| Formula | Space group | Case | lab value | Functional | Remark | Cell volume per atom [Å³/atom] |
|---|---|---|---|---|---|---|
| Mg2CeLa | Fm-3m, No. 225 | -1% biaxial strain in the (001) plane | - | DFT (PBEsol) | - | 28.3 |
| Hf3Ti5Si8 | Pmm2 | - | - | DFT (PBEsol) | - | 15.6 |
| trigonal Te | P3221 | +2.4% uniaxial strain along [0001] | unstrained Te (P3121): volume 33.99 Å³/atom (diffraction) | r2SCAN+rVV10 | - | 34.2 |
| LiZrNbAg | Pmm2, No. 25 | - | - | DFT (r2SCAN) | - | 18.1 |
| Li4YSbO6 | C2, No. 5 | - | - | SevenNet-l3i5 (machine-learned potential) | - | 10.7 |
| InAl2P3 | P3m1, No. 156 | - | - | DFT (PBE) | - | 22.6 |
| FeMn3 | Pm-3m, No. 221 | - | - | DFT (r2SCAN) | doubtful | 10.3 |
| Tl3Br2I | P-6m2 | - | - | DFT (PBEsol) | - | 36.9 |
| Ga3Al3N5As | Cm | - | - | MACE-MPA-0 (machine-learned potential) | - | 12.8 |
| B1 zinc(II) oxide | - | - | ZnO (P63mc): volume 11.80 Å³/atom (diffraction) | DFT (PBE) | - | 10.2 |
| La2ScGaO6 | P4/mmm, No. 123 | - | - | SevenNet-l3i5 (machine-learned potential) | - | 12.7 |
| NbV | Pm-3m, No. 221 | - | - | rVV10 | - | 16.1 |
| Cs2SnBr3I3 | R3m, No. 160 | -1% biaxial strain in the (11-20) plane | - | PET-MAD-S 1.6 (machine-learned potential) | - | 40.6 |
| TiO2 | P6222 | - | TiO2 (P42/mnm): volume 10.39 Å³/atom (diffraction) | PET-OMat-S (machine-learned potential) | - | 20.2 |
| Ca2BiTaO6 | P4/mmm | - | - | DFT (PBEsol) | - | 14.9 |
| Ga3ScO6 | R3, No. 146 | - | - | revPBE | - | 10.9 |
| ZrNbN2 | P4/mmm | - | - | MACE-MPA-0 (machine-learned potential) | - | 11.6 |
| Zr4C3N | Pm-3m | - | - | DFT (PBEsol) | - | 12.5 |
| SnGe3 | P-3m1, No. 164 | +3% biaxial strain in the (0001) plane | - | GFN1-xTB (tight binding) | - | 27.3 |
| Ni6BSn2 | P-62m | - | - | DFT (PBEsol) | - | 12.1 |
| Ti4C3N | R-3m, No. 166 | +0.75% biaxial strain in the (0001) plane | - | GFN1-xTB (tight binding) | - | 9.8 |
| TaNbC2 | P-6m2, No. 187 | +0.8% biaxial strain in the (0001) plane | - | DFT (PBE) | - | 13.4 |
| hafnium orthosilicate (HfSiO4) | I4_1md, No. 109 | at 15 GPa | HfSiO4 (I41/amd) at ambient pressure: volume 10.73 Å³/atom (diffraction) | DFT (r2SCAN) | - | 9.6 |
| Nb | Im-3m | - | volume 18.56 Å³/atom (diffraction) | rev-vdW-DF2 | - | 18.0 |
| magnesium ferrite (MgFe2O4) | Cmcm, No. 63 | - | MgFe2O4 (P4122): volume 9.98 Å³/atom (diffraction) | DFT (PBE) | - | 9.9 |
| ZnCd2Hg3S3Te3 | Cm | +0.5% biaxial strain in the (001) plane | - | PET-OMat-S (machine-learned potential) | - | 30.6 |
| Cd2SSe | Amm2, No. 38 | - | - | DFT-LDA | - | 22.3 |
| Ni2Cu3Al3 | C2/m, No. 12 | +3% biaxial strain in the (010) plane | - | PET-OMAD-S (machine-learned potential) | - | 12.7 |
| W4S5Se3 | P3m1, No. 156 | -1% biaxial strain in the (0001) plane | - | PBE+D3(BJ) | - | 18.0 |
| Pt2Ge | P6_3/mmc, No. 194 | - | - | revPBE | - | 16.2 |
| Sc2GaAlO6 | P-6m2, No. 187 | +2.4% uniaxial strain along [11-20] | - | DFT (PBEsol) | - | 10.7 |
| InAlSb2 | P3m1, No. 156 | - | - | DFT (r2SCAN) | - | 32.3 |